DFT results

When alpha-copper indium diselenide (on the r2SCAN structure) is calculated with HISS, the calculated minimum direct energy gap is 1.16 eV. Experimentally, CuInSe2 (I-42d) has a band gap of 1.0 eV.

We ran B3LYP on Na3VB6O13 in P212121 (on the r2SCAN structure) (remark: it relaxed far from the starting structure) and found that its calculated band gap is 5.4 eV.

We ran RPBE on Mn2SiO4 (manganese orthosilicate) in Pnma and found that its elastic modulus C33 is 51.5 GPa, its elastic modulus C44 is 21.0 GPa and its elastic modulus C66 is 31.8 GPa.

We ran PBE0 on Sr2SnS3F2 in Pnma and found that its a is 5.965 Å, its lattice parameter b is 18.947 Å and its length of lattice vector c is 5.985 Å. As measured, it has a = 5.936, b = 18.842, c = 5.949 Å (diffraction, on the paper's own axes).